Calculated properties

Mo3Cu (space group Cmmm)
functional: r²SCAN
remark: without LO-TO splitting
maximum zone-center phonon frequency (no LO-TO splitting): 266 cm⁻¹

Hf2ZnN (space group R-3m), +1.2% biaxial strain in the (0001) plane
functional: PBEsol
remark: without LO-TO splitting
maximum zone-center phonon frequency (no LO-TO splitting): 532 cm⁻¹

cubic NiCa<sub>4</sub> (space group Pm-3m)
functional: HISS
remark: without LO-TO splitting
maximum zone-center phonon frequency (no LO-TO splitting): 187 cm⁻¹

tetragonal Al<sub>2</sub>PbMn (space group I4/mmm)
functional: HSE06
remark: without LO-TO splitting
maximum zone-center phonon frequency (no LO-TO splitting): 201 cm⁻¹

tetragonal K<sub>2</sub>SCl<sub>4</sub> (space group I4/mmm)
functional: PBEsol
remark: without LO-TO splitting
maximum zone-center phonon frequency (no LO-TO splitting): 265 cm⁻¹

tetragonal InAuSc<sub>2</sub> (space group P4/mmm), at p = 2 GPa
functional: LDA
remark: doubtful; without LO-TO splitting
maximum zone-center phonon frequency (no LO-TO splitting): 244 cm⁻¹

CaIrO3-type MgGeO<sub>3</sub>, (010) plane strained biaxially by -2%
functional: PBEsol
remark: without LO-TO splitting
maximum zone-center phonon frequency (no LO-TO splitting): 766 cm⁻¹
lab value: unstrained MgGeO3 (R-3): highest zone-centre phonon = 722 cm⁻¹ (powder, Raman and infrared spectroscopy)

rhombohedral SiCl<sub>3</sub> (space group R-3), at p = 4 GPa
functional: HSE06+D3
remark: without LO-TO splitting
maximum zone-center phonon frequency (no LO-TO splitting): 650 cm⁻¹

rhombohedral ordered Cd<sub>0.4</sub>Zn<sub>0.6</sub>S<sub>0.4</sub>Te<sub>0.6</sub> (space group R3m)
functional: PET-MAD-S 1.6 (machine-learned potential)
remark: without LO-TO splitting
maximum zone-center phonon frequency (no LO-TO splitting): 311 cm⁻¹

Na2ScSbS4 (space group P2/m)
functional: r²SCAN
remark: without LO-TO splitting
maximum zone-center phonon frequency (no LO-TO splitting): 300 cm⁻¹

monoclinic La<sub>3</sub>SbBiAs (space group C2/c), at p = 1.5 GPa
functional: PBEsol
remark: without LO-TO splitting
maximum zone-center phonon frequency (no LO-TO splitting): 154 cm⁻¹

SnMoS4 (space group Pm)
functional: rVV10
remark: without LO-TO splitting
maximum zone-center phonon frequency (no LO-TO splitting): 359 cm⁻¹

Sn3Si4Ge7 (space group R3m)
functional: PET-MAD-S 1.6 (machine-learned potential)
remark: without LO-TO splitting
maximum zone-center phonon frequency (no LO-TO splitting): 398 cm⁻¹

cubic NiCo<sub>3</sub> (space group Pm-3m), at p = 4.5 GPa
functional: LDA
remark: without LO-TO splitting
maximum zone-center phonon frequency (no LO-TO splitting): 283 cm⁻¹

SiN2 (space group Pa-3), -2% uniaxial strain along [111]
functional: r²SCAN
remark: without LO-TO splitting
maximum zone-center phonon frequency (no LO-TO splitting): 1056 cm⁻¹

trigonal MnGe<sub>2</sub>SeTe<sub>2</sub> (space group P3m1)
functional: rVV10
remark: not the ground state; without LO-TO splitting
maximum zone-center phonon frequency (no LO-TO splitting): 167 cm⁻¹

cubic SnIrHfLi (space group F-43m)
functional: LDA
remark: without LO-TO splitting
maximum zone-center phonon frequency (no LO-TO splitting): 402 cm⁻¹

cubic HgTe (space group F-43m), (001) plane strained biaxially by -1.5%
functional: BEEF-vdW
remark: without LO-TO splitting
maximum zone-center phonon frequency (no LO-TO splitting): 95 cm⁻¹
lab value: HgTe (zinc blende, F-43m): highest zone-centre phonon = 116 cm⁻¹ (film, 1.5 K, resonant Raman scattering)

Ga2TeS (space group P-3m1), +4.5% shear strain between [1-100] and [0001]
functional: rVV10
remark: without LO-TO splitting
maximum zone-center phonon frequency (no LO-TO splitting): 286 cm⁻¹

orthorhombic ordered In<sub>0.25</sub>Al<sub>0.75</sub>P<sub>0.5</sub>As<sub>0.5</sub> (space group Amm2), uniaxial [100] strain of +1.2%
functional: r²SCAN
remark: without LO-TO splitting
maximum zone-center phonon frequency (no LO-TO splitting): 401 cm⁻¹

CaHgZn2Te4 (space group I-4)
functional: PET-OMat-S (machine-learned potential)
remark: without LO-TO splitting
maximum zone-center phonon frequency (no LO-TO splitting): 191 cm⁻¹

HfTiMnIr (space group P4mm)
functional: MACE-MPA-0 (machine-learned potential)
remark: without LO-TO splitting
maximum zone-center phonon frequency (no LO-TO splitting): 278 cm⁻¹

Cd2Al2S2Se3 (space group P-3m1), on the lattice of Mg2Al2S2Se3
functional: HSE06+D3
remark: without LO-TO splitting
maximum zone-center phonon frequency (no LO-TO splitting): 592 cm⁻¹

Pb2Sn2HgSe5 (space group Cm)
functional: r²SCAN
remark: without LO-TO splitting
maximum zone-center phonon frequency (no LO-TO splitting): 217 cm⁻¹